DFT results

HfSiGe$_2$O$_8$ (P2/m)
functional: DFT-PBEsol
bulk modulus: 241 GPa

indium oxide (C2/m)
functional: DFT-HSE06
shortest distance from In to its first shell of neighbours: 2.082 Å
longest distance from In to its first shell of neighbours: 2.504 Å

GaAl$_3$O$_6$ (Pc), +2% uniaxial strain along [010]
functional: DFT-r2SCAN
remark: without LO-TO splitting
highest zone-center phonon: 769 cm-1

Al3BN2As2 (P3m1)
functional: DFT-PBEsol
formation energy: -0.52 eV/atom

RuTaLiSi (F$\bar{4}$3m)
functional: PET-OMat-S (machine-learned potential)
lowest optical phonon at the zone centre (negative if imaginary): 213.4 cm⁻¹

Mg$_2$SiGeSe$_6$ (R3)
functional: BLYP
volume: 23.9 Å³/atom

wurtzite BP (P63mc), +1.5% biaxial strain in the (10-10) plane
functional: DFT (LDA)
calculated smallest direct gap: 2.618 eV
observed: BP (F-43m): smallest direct gap 4.25 eV (film, photo- and electroreflectance)

VAu$_3$Te$_4$ (P$\bar{4}$3m), on the lattice of Ag3VTe4
functional: DFT-PBEsol
calculated band gap: 0.42 eV

PbSr$_4$S$_5$ (I4/m)
functional: DFT-PBEsol
hole mass (harmonic mean over directions): 0.409 m_e
shear modulus (Hill average): 32.76 GPa
Young's modulus (Hill average): 81.92 GPa
elastic constant C11: 115.4 GPa
elastic constant C12: 29.59 GPa

Sn$_2$Pd (Fm$\bar{3}$m)
functional: DFT-PBEsol
highest zone-centre vibration of the computed cell: 166.5 cm⁻¹

Ag$_2$CaGeS$_4$ (I222), +0.75% uniaxial strain along [100]
functional: DFT-HSE06
calculated smallest direct gap: 1.730 eV

RuPt (P4/mmm), +3.6% shear strain between [100] and [001]
functional: DFT-HSE06
density of states within about 0.2 eV of the Fermi level: 1.076 states/eV per atom
mean Fermi velocity: 5.574 10⁵ m/s
energy relative to the unstrained cell: 11.85 meV/atom
shear stress: 7.488 GPa